Calculated properties

CaNbP (space group #129) was studied in PET-MAD-S 1.6 (machine-learned potential), where its B_0 equals 92 GPa.
Within HSE06 hybrid DFT, TiNbNi2Zn2 (space group #164) (uniaxial strain ε = +1% along [1-100]) is found to have a calculated band gap of 0.00 eV.
Within PBEsol+D3(BJ), Cs2KRbSe2 (space group P-4m2) is found to have an electron effective mass m* of 0.32 m_e.
Within PET-MAD-S 1.6 (machine-learned potential), CaMgAsO4F (space group C2/c) (at 8 GPa) is found to have an average volume per atom of 11.3 Å³/atom. As measured, CaMgAsO4F (C2/c) at ambient pressure has a volume of 12.11 Å³/atom (diffraction).
In4AlN5 (space group Imm2) (+1.2% uniaxial strain along [010]) was studied in DFT (PBEsol), where its lowest zone-centre optic mode frequency (negative when imaginary) equals 79.81 1/cm.
YCuSe2 (space group #12) was studied in DFT (PBEsol), where its Debye temperature Θ_D from the average sound velocity equals 260.8 K.
Al2SSe2 (space group #44) was studied in DFT (PBEsol), where its average volume per atom equals 23.6 Å³/atom.
Au2AgIn2Sn (space group #115) was studied in rMS-RPBEl, where its average volume per atom equals 23.1 Å³/atom.